First-principles data

Formula; Space group; System; Functional; Remark; Computed band gap [eV]; experimental value
V3CN2; Ima2, #46; using the Ta3CN2 cell parameters; HSE06; -; 0.00; -
Li2AuCoO4; Pm, #6; -; LDA; -; 0.20; -
CsInTe; P3m1, #156; -; LDA; -; 1.07; -
Ge2SSe3; P-3m1; -; HSE06; doubtful; 0.35; -
Cs2KCl3; P-3m1, #164; -; LDA; -; 4.46; -
Ru5Ge; P2/m, #10; [010] axis strained uniaxially by -1%; HISS; -; 0.00; -
La2S2BrI; Pmm2; -; HSE06+D3; -; 3.94; -
AlCoRuNi; Pmmm, #47; -; PBEsol; -; 0.00; -
Sc4GaN5; I4/m, #87; using the Sc4InN5 cell parameters; HSE06; -; 1.67; -
hexagonal BN; -; [1-100] axis strained uniaxially by -0.75%; RS-DDH; -; 6.31; unstrained BN (hexagonal, P63/mmc): band gap = 6.0 eV
Sr3Ca3CoCu2Al3; Cm; -; HSE12; -; 0.00; -
ZrTiNiSi3; Amm2, #38; -; PBEsol; -; 0.00; -
In4NPAs2; P3m1, #156; -; MN15-L; -; 0.00; -
LaY2Si6; R-3m, #166; -; sX-LDA; -; 0.00; -
PbNbNO2; I4cm, #108; -; HSE06; -; 2.01; -
Mg3CdSTe3; R3m, #160; -; B3LYP; -; 2.74; -
KAgF6; R-3m; at 1.5 GPa; SCAN+rVV10; -; 1.73; -
Ga7P5As2; R3m, #160; -; DD-r2SCANH; -; 2.01; -
C16 Zr2Ni; -; -; HSE06; -; 0.00; band gap = 0 eV (a metal, no gap)
RhPt4Al5; P4/mmm, #123; using the RhNi4Al5 cell parameters; HSE06; -; 0.00; -
Nb3WSn2; Amm2, #38; -; PBEsol; -; 0.00; -
zincblende GaN; F-43m, #216; [111] axis strained uniaxially by +0.75%; r2SCAN+D3(BJ); -; 2.24; unstrained GaN (cubic, F-43m): band gap = 3.23 eV (300 K)
MgLaScCd; F-43m, #216; uniaxial strain ∥ [100]: +2%, transverse dimensions constant; LDA; -; 0.00; -
PbZrO3; P21/m; at 12 GPa; LDA; -; 2.66; -
TiTa2Mo5; I4/mmm, #139; -; WC; -; 0.00; -
SnP; R3m, #160; -; HSE06+D3(BJ); doubtful; 0.22; -
zincblende HgSe; F-43m, #216; -; SCAN0; -; 0.47; band gap = 0.0 eV (zero-gap material)
Tl2PdHgBr6; C2/m, #12; using the Tl2PdHgCl6 cell parameters; HSE06; -; 2.04; -
2H-SiC; -; -; DD-r2SCANH; -; 3.53; band gap = 3.33 eV (2H, indirect, exciton gap)
Al4PAs3; R3m, #160; biaxially strained by +1% in the (0001) plane; DD-r2SCANH; -; 2.25; -
HfGeO4; Cmmm; +3% biaxial strain in the (001) plane; rMS-RPBEl; -; 1.76; -
CdGa4Bi4S; R3m, #160; -; HISS; -; 0.00; -